First-principles data

HSE06 gives CuYSSe (space group Cmm2, No. 35) a V/N of 22 Å3/atom. Measurements on SnO2 (P42/mnm) find a band gap of 3.5 eV (rutile). RS-DDH gives rutile SnO2 a theoretical min. direct gap of 3.212 eV. HSE06 predicts that PbCdSe2 (space group P-4m2) has a theoretical bandgap energy of 1.4 eV. SevenNet-l3i5 (machine-learned potential) gives Cu2ZnSiS2Se2 (space group Fmm2) (at 2 GPa) a softest optical mode frequency at q = 0 (negative if unstable) of 60.98 cm-1. HSE06 predicts that TeN2 (space group Fd-3m, No. 227) (remark: doubtful) has a theoretical bandgap energy of 0.7 eV. In the lab, unstrained CuSbS2 (Pnma) shows a volume of 20.70 Å³/atom (diffraction). r2SCAN predicts that chalcostibite CuSbS2 (space group Pnma) (-2.4% uniaxial strain along [010]) has a V/N of 21 Å3/atom. r2SCAN gives GaAg2BS4 (space group I-4, No. 82) a mean clamped-ion dielectric constant of 6.664, a long-wavelength refractive index n_∞ averaged over polarisation directions of 2.582 and a birefringence (n_e − n_o) of -0.083. PBEsol predicts that AlC2 (space group P6/mmm) (on the lattice of AlB2) has a DOS near E_F (about ±0.2 eV) of 0.426 states/eV per atom and an average electron speed at the Fermi level of 8.573 10⁵ m/s. r2SCAN predicts that ScInAl2N4 (space group I-4) has an enthalpy of formation of -1.3 eV per atom. r2SCAN predicts that In6N2P3As (space group P3m1, No. 156) has a softest optical mode frequency at q = 0 (negative if unstable) of 31.34 cm-1. r2SCAN+D4 gives intermetallic SrAu3 (space group R-3m, No. 166) (remark: doubtful: it includes the strain energy of another functional's geometry) an enthalpy of formation of -0.5 eV per atom. rVV10 predicts that TlMoOCl4 (space group C2, No. 5) (+1.5% (100) biaxial strain) has a net magnetic moment μ of 0.1 μB/atom. LDA gives MgPd2Ga (space group Cmcm) a DOS near E_F (about ±0.2 eV) of 0.382 states/eV per atom. PET-MAD-S 1.6+D3(BJ) (machine-learned potential) predicts that ordered CuGaSe1.5Te0.5 (space group C2, No. 5) has an enthalpy of formation of -0.5 eV per atom. PBEsol gives barium copper cadmium sulfide (Ba2Cu2Cd2S5) (space group C2/m, No. 12) a V/N of 22 Å3/atom. LDA gives Al2SeSCl2 (space group P-1, No. 2) a V/N of 23 Å3/atom.